{"formula": "Mg2Hg2RhNi", "sg": "C2, No. 5", "xc": "OFR2", "ΔE_f [eV/atom]": -0.18}
{"formula": "Na2MgCl4", "sg": "Cmmm, No. 65", "xc": "HSE", "computed E_g (direct) [eV]": 6.673}
{"formula": "MoHf2C3", "sg": "P3m1, No. 156", "xc": "HSE", "ΔE_f [eV/atom]": -0.05}
{"formula": "BaAl2Se2Te2", "sg": "Cccm, No. 66", "xc": "GGA-PBEsol", "volume [Å³ per atom]": 31.3}
{"formula": "Ga2Se2S", "sg": "Cm, No. 8", "xc": "GGA-PBEsol", "remark": "doubtful", "ε(0)": 9.9}
{"formula": "MgAg2SnTe4", "sg": "I-4, No. 82", "case": "+2.4% uniaxial deformation along [100], cell otherwise fixed", "xc": "HSE", "lowest zone-center optical phonon frequency (negative if imaginary) [1/cm]": 32.68}
{"formula": "MgCu2HfTe4", "sg": "I-42m, No. 121", "case": "(001) biaxial strain, ε = -3%", "xc": "r2SCAN+D3(BJ)", "remark": "without LO-TO splitting", "highest optical phonon frequency at Γ [1/cm]": 271}
{"formula": "Ag2Se", "sg": "Cmcm, No. 63", "xc": "GGA-PBEsol", "volume [Å³ per atom]": 18.1, "expt.": "Ag2Se (P212121): volume = 19.86 Å³/atom (290 K, diffraction)"}
{"formula": "Li4AuI2Cl", "sg": "P2/m, No. 10", "xc": "r2SCAN+D3(BJ)-ATM+SOC", "ΔE_f [eV/atom]": -1.28}
{"formula": "full-Heusler MnCo2Si", "case": "+4.5% biaxial strain in (110), no Poisson relaxation", "xc": "r²SCAN", "remark": "without LO-TO splitting", "highest optical phonon frequency at Γ [1/cm]": 304}
{"formula": "La3YAs4", "sg": "Cmmm, No. 65", "xc": "GGA-PBEsol", "lowest zone-center optical phonon frequency (negative if imaginary) [1/cm]": 79.10}
{"formula": "SrCu2", "sg": "P6/mmm, No. 191", "case": "in the SrZn2 lattice", "xc": "HSE", "lowest zone-center optical phonon frequency (negative if imaginary) [1/cm]": 98.64}
{"formula": "SrAuSn", "sg": "P4/nmm, No. 129", "xc": "SevenNet-l3i5 (machine-learned potential)", "elastic tensor component C44 [GPa]": 9.54, "isotropic Poisson ratio (VRH)": 0.357, "polycrystalline P-wave velocity [km/s]": 2.570, "aggregate shear-wave velocity V_S [km/s]": 1.213, "Debye temperature (elastic) [K]": 131.8}
{"formula": "In2B3P5", "sg": "Imm2, No. 44", "xc": "PET-OMAD-S (machine-learned potential)", "lowest zone-center optical phonon frequency (negative if imaginary) [1/cm]": 49.85}
{"formula": "Ag2CdVTe4", "sg": "I-42m, No. 121", "xc": "LDA", "net magnetic moment μ [μ_B/atom]": 0.12}
{"formula": "MgLaPt", "sg": "P4/nmm, No. 129", "xc": "GGA-PBEsol", "basal-plane ρλ [10⁻¹⁶ Ω m²]": 11.54, "product of resistivity and electron mean free path along the c direction [10⁻¹⁶ Ω m²]": 24.81, "isotropic Poisson ratio (VRH)": 0.396, "polycrystalline P-wave velocity [km/s]": 3.415, "aggregate shear-wave velocity V_S [km/s]": 1.418, "Debye temperature (elastic) [K]": 168.2}
{"formula": "Rh3Cu2In", "sg": "P4/mmm", "xc": "r2SCAN+D3(BJ)", "volume [Å³ per atom]": 13.8}
{"formula": "Ba2Sr2CuPdO4Se2", "sg": "I-4m2, No. 119", "xc": "vdW-DF3-opt1", "density of states within about 0.4 eV of the Fermi energy [states/eV per atom]": 0.540}
{"formula": "V4NbC4", "sg": "I4/m", "xc": "PET-OMat-S (machine-learned potential)", "lowest zone-center optical phonon frequency (negative if imaginary) [1/cm]": 169.1}
{"formula": "RbKPdBr4", "sg": "Pmmm, No. 47", "case": "under 6 GPa pressure", "xc": "PET-MAD-S 1.6 (machine-learned potential)", "volume [Å³ per atom]": 27.7}
{"formula": "Sc2GeSb", "sg": "R-3m, No. 166", "xc": "r2SCAN+rVV10", "volume [Å³ per atom]": 22.9}
{"formula": "Sr2LaRuO6", "sg": "R-3, No. 148", "xc": "r²SCAN", "remark": "not the ground state", "CBM effective mass [mₑ]": 0.89}
{"formula": "BaMnSO", "sg": "P21/m, No. 11", "case": "(010) biaxial strain, ε = -1%", "xc": "r²SCAN", "computed energy gap [eV]": 1.94}
{"formula": "V3N2", "sg": "R-3c", "xc": "HSE", "remark": "without LO-TO splitting", "highest optical phonon frequency at Γ [1/cm]": 662}
{"formula": "Ba2HfOS3", "sg": "Immm, No. 71", "xc": "PBEsol+U", "CBM effective mass [mₑ]": 0.56}
{"formula": "MgYScPt2", "sg": "I-4m2, No. 119", "case": "(001) biaxial strain, ε = +1.5%", "xc": "GGA-PBEsol", "volume [Å³ per atom]": 20.6}
{"formula": "Sc3HF2Br3I3", "sg": "Cm, No. 8", "xc": "LAK", "remark": "doubtful: it includes the strain energy of another functional's geometry", "ΔE_f [eV/atom]": -2.13}
{"formula": "MgCuAl4", "sg": "C2/m, No. 12", "case": "in the MgAgAl4 lattice", "xc": "MS2", "density of states within about 0.2 eV of the Fermi energy [states/eV per atom]": 0.375}
{"formula": "ScHfN2", "sg": "P63/mmc", "xc": "GAM", "volume [Å³ per atom]": 11.8}
{"formula": "V4MoC4", "sg": "I4/m, No. 87", "xc": "revTPSS", "remark": "doubtful: it includes the strain energy of another functional's geometry", "ΔE_f [eV/atom]": -0.55}
{"formula": "LiRb2N", "sg": "P-4m2, No. 115", "xc": "r2SCAN+D3(BJ)", "crystal density [g/cm³]": 2.929, "mean nearest-neighbour distance [angstrom]": 2.651, "lattice parameter along the a axis [angstrom]": 3.407, "cell parameter along the c axis [angstrom]": 9.372, "d_avg (Rb site to first-shell neighbours) [angstrom]": 2.892}
{"formula": "Mg5Hg3S8", "sg": "P3m1", "xc": "PET-OMat-S (machine-learned potential)", "ΔE_f [eV/atom]": -0.93}